Simulation summary

Within r2SCAN, lanthanum orthotantalate (P2/c, monoclinic) is found to have an average volume per atom of 14 A^3/atom. As measured, LaTaO4 (Cmc21) has a volume of 13.70 Å³/atom (diffraction). BeAu2 (I4/mmm, tetragonal) was studied in AM05, where its average volume per atom equals 14 A^3/atom. Within r²SCAN+SOC, HfPt5Al4 (P4/mmm, tetragonal) is found to have an average volume per atom of 15 A^3/atom. Within CHGNet 0.3.0 (machine-learned potential), Na3TeF (Pm-3m, cubic) (under an applied pressure of 4 GPa) is found to have an average volume per atom of 19 A^3/atom. Within r²SCAN+D3(BJ), KCaClBr2 (Cmcm, orthorhombic) is found to have an average volume per atom of 30 A^3/atom. Within PBEsol, Rb3K3Hg3Te2Se (Imm2) (at 2 GPa) is found to have an average volume per atom of 32 A^3/atom. potassium azide (R-3m, rhombohedral) was studied in PBEsol, where its average volume per atom equals 20 A^3/atom. In experiments on KN3 (I4/mcm), the volume is 16.62 Å³/atom (diffraction). indium(II) telluride (Fm-3m, cubic) (+1.2% isotropic strain within the (111) plane) was studied in r2SCAN, where its average volume per atom equals 31 A^3/atom. In experiments on unstrained InTe (Fm-3m), the volume is 29.22 Å³/atom (diffraction). Within HSE03, Cu2AuAsSe4 (I-42m, tetragonal) is found to have an average volume per atom of 23 A^3/atom. Within PBEsol, NiSbTe (Pmn21, orthorhombic) is found to have an average volume per atom of 21 A^3/atom. Ti3TaSi2 (Cmmm) was studied in r2SCAN, where its average volume per atom equals 15 A^3/atom. Within HSE12s, BaPtSi3 (I4mm, tetragonal) is found to have an average volume per atom of 19 A^3/atom.